Calculations on AcN (P63mc) with MACE-MPA-0 (machine-learned potential) yield an elastic constant C44 of 25.02 GPa, a Hill-averaged Poisson ratio of 0.394, an aggregate compressional wave velocity VP of 3.038 km/s, a transverse wave speed cT in a polycrystalline solid of 1.270 km/s and a ΘD (elastic) of 146.2 K.
With PET-MAD-S 1.6 (machine-learned potential), we obtain for wurtzite InAs (P63mc) an elastic constant C44 of 22.57 GPa, a Hill-averaged Poisson ratio of 0.294, a calculated Vickers hardness (empirical relation) of 4.055 GPa, an aggregate compressional wave velocity VP of 4.076 km/s, a transverse wave speed cT in a polycrystalline solid of 2.201 km/s and a ΘD (elastic) of 239.7 K. Measurements on InAs (F-43m) find a Poisson's ratio of 0.3, a Knoop hardness of 330 kgf/mm² (298 K), a longitudinal speed of sound of 4.28 km/s, a transverse speed of sound of 2.35 km/s and a Debye temperature of 249 K (bulk value).
With PET-OMat-S (machine-learned potential), we obtain for TaTiCrC (P-3m1) an elastic constant C44 of 38.65 GPa, a Hill-averaged Poisson ratio of 0.370, an aggregate compressional wave velocity VP of 5.530 km/s, a transverse wave speed cT in a polycrystalline solid of 2.513 km/s and a ΘD (elastic) of 354.2 K.
Calculations on MgZn4S4Se (R3m) with PET-MAD-S 1.6 (machine-learned potential) yield an elastic constant C44 of 24.80 GPa, a Hill-averaged Poisson ratio of 0.310, an aggregate compressional wave velocity VP of 5.232 km/s, a transverse wave speed cT in a polycrystalline solid of 2.747 km/s and a ΘD (elastic) of 332.5 K.
With PET-OMat-S (machine-learned potential), we obtain for ZrHfN2 (P-6m2) an elastic constant C44 of 113.3 GPa, a Hill-averaged Poisson ratio of 0.253, an aggregate compressional wave velocity VP of 6.404 km/s, a transverse wave speed cT in a polycrystalline solid of 3.684 km/s and a ΘD (elastic) of 533.0 K.
With MACE-MPA-0 (machine-learned potential), we obtain for A-type Y2O3 (P-3m1) an elastic constant C44 of 80.42 GPa.
With MACE-MPA-0 (machine-learned potential), we obtain for InN an elastic constant C44 of 49.40 GPa, a Hill-averaged Poisson ratio of 0.300, a calculated Vickers hardness (empirical relation) of 7.865 GPa, an aggregate compressional wave velocity VP of 5.247 km/s, a transverse wave speed cT in a polycrystalline solid of 2.806 km/s and a ΘD (elastic) of 369.0 K. Experimentally, it has a nanoindentation hardness of 8.8 GPa (295 K, nanoindentation on the basal faces) and a Debye temperature of 660 K (calorimetric, fit over narrow temperature range, heat capacity Debye fit). Experimentally, InN (P63mc) has a C44 of 55 GPa (film, grazing-incidence inelastic x-ray scattering).
With PET-OMAD-S+D3(BJ) (machine-learned potential), we obtain for ordered AlTe0.5Se0.5 (R3m) an elastic constant C44 of 4.91 GPa and a Hill-averaged Poisson ratio of 0.338.
Calculations on rock-salt HfN (Fm-3m) with DFT-LDA yield an elastic constant C44 of 127.8 GPa, a Hill-averaged Poisson ratio of 0.259, an aggregate compressional wave velocity VP of 6.165 km/s, a transverse wave speed cT in a polycrystalline solid of 3.517 km/s and a ΘD (elastic) of 521.0 K. When it is measured, the C44 is 150 GPa (rock salt), the Poisson's ratio is 0.28 (sound velocity) and the Debye temperature is 421 K (calorimetric).
With SevenNet-0+D3(BJ) (machine-learned potential), we obtain for LiBaGaF6 (P-31c) an elastic constant C44 of 30.97 GPa, a Hill-averaged Poisson ratio of 0.317, an aggregate compressional wave velocity VP of 4.355 km/s, a transverse wave speed cT in a polycrystalline solid of 2.255 km/s and a ΘD (elastic) of 305.3 K.
Calculations on SrAlSiH (P3m1) (in the SrAlGeH lattice) with PET-OMAD-S (machine-learned potential) yield an elastic constant C44 of 40.87 GPa, a Hill-averaged Poisson ratio of 0.185, an aggregate compressional wave velocity VP of 5.598 km/s, a transverse wave speed cT in a polycrystalline solid of 3.480 km/s and a ΘD (elastic) of 430.1 K.
Calculations on ordered Sc0.5Al0.5N (P4/mmm) with PET-OMAD-S (machine-learned potential) yield an elastic constant C44 of 184.3 GPa.